[r²SCAN] HfGe (space group P21/m): mean atomic volume = 18 Å³ per atom
[r2SCAN+rVV10] CsIr4Al3Sn (space group P4/nmm): density ρ = 10.79 g/cm^3, cohesive energy = 5.82 eV/atom, DOS at the Fermi level = 0.252 per eV per atom
[r²SCAN] La3Ru (space group Pnma): total magnetic moment per atom = 0.0 μB per atom
[r²SCAN] KMo4S8 (space group P-1): total magnetic moment per atom = 0.0 μB per atom
[r2SCAN+rVV10] Ba7Bi3 (space group I4/mmm), (110) facet: vacuum work function = 2.1 eV
[r²SCAN] NbIr3 (space group Pm-3m): average formation energy E_f for a vacancy set = 2.82 eV
[r²SCAN] Co8Mn7CrS16 (space group P2): density ρ = 3.81 g/cm^3, decomposition energy (negative if stable) = 43 meV atom⁻¹, cohesive energy = 4.25 eV/atom
[HSE06] wolframite-type nickel tungstate: largest local moment = 1.72 Bohr magnetons, Js = 0.00 T, energy by which FM order is favored over the best competing order = -8 meV per magnetic atom [experimental value: ordered moment 2.25 μB (for Ni, by neutron diffraction, on a single crystal)]
[r²SCAN] VRu3Ir2 (space group Cmcm): average formation energy E_f for a vacancy set = 2.76 eV
[r2SCAN+rVV10] SnS2 (space group I-42d), (100) surface: valence band maximum below the vacuum level = 6.9 eV [experimental value: SnS2 (P-3m1): ionisation energy 6.44 eV (single crystal, 300 K, slight surface contamination, possible band bending, XPS)]
[PBEsol] Hf3Ti3C2N3 (space group Cm), dilute Cu solute: Cu solution enthalpy = 2.54 eV, Cu solution enthalpy at saturation = 2.65 eV, misfit volume of Cu = 8.9 Å^3, ΔH_sol(saturation) − ΔH_sol(elemental reference) = 0.11 eV
[r²SCAN] FeCo2Si3 (space group P212121), (310) facet: surface energy per unit area = 2.1 J/m^2
[r²SCAN] Ni8Ge7Si (space group Pm): G = 74 GPa, modulus of elasticity = 191 GPa
[HSE06 with spin-orbit coupling where it matters, averaged at 300 K, over all directions] MgHg2Se2S (space group Cmc21): avg. mh* at the HSE06 level = 0.91 m_0
[r²SCAN] Na2BaTe2 (space group P-3m1): total magnetic moment per atom = 0.0 μB per atom
[r²SCAN] RbOCN (space group Ima2), (100) surface: surface energy per unit area = 0.3 J/m^2
[r2SCAN+rVV10] Tl3AgI4 (space group Pmmn), (011) surface: surface energy per unit area = 0.2 J/m^2
[r²SCAN] Chevrel-phase NiMo6Te8 (space group P-1): bulk modulus B = 52 GPa
[r2SCAN+rVV10] Cd14SnTe16 (space group Cm): G = 13 GPa, modulus of elasticity = 35 GPa
[r²SCAN] LiP3H2 (space group Pc): density ρ = 1.64 g/cm^3, cohesive energy = 2.96 eV/atom
[r²SCAN] Sr23O22(O2)2 (space group P4/mmm): density ρ = 4.89 g/cm^3, decomposition energy (negative if stable) = 44 meV atom⁻¹, cohesive energy = 5.12 eV/atom, DOS at the Fermi level = 0.10 per eV per atom
[r2SCANh] Ba13CaAcBi7In6O42 (space group R3): enthalpy of formation = -2.2 eV/atom
[r²SCAN] AgBiS2 (silver bismuth sulfide) (space group Fd-3m): clamped-ion permittivity ε∞ computed with the r2SCAN functional = 14.68
[HSE06] RaBaWO5 (space group Pnma): computed bandgap = 4.2 eV
[HSE06] K3LaF6 (space group Ia-3): computed Eg (direct) = 8.10 eV
[r2SCAN+rVV10] Sr2TaN3 (space group C2/c), (010) facet: valence band maximum below the vacuum level = 2.5 eV
[r²SCAN] Ra4Nb6O13 (space group I4/mmm): G = 78 GPa, modulus of elasticity = 198 GPa
[r²SCAN] Y2PtSn6 (space group Cmmm): mean atomic volume = 25 Å³ per atom
[r2SCAN+rVV10] Pd5Pt3As16 (space group R-3): bulk modulus B = 139 GPa
[r2SCAN+rVV10] Sr16Ge3As2Te7 (space group P1): decomposition energy (negative if stable) = 29 meV atom⁻¹
[r2SCAN+U] inverse spinel nickel aluminate (space group P4122): total magnetic moment per atom = 0.0 μB per atom
[r²SCAN] Mn2Pd (space group Immm): total magnetic moment per atom = 0.0 μB per atom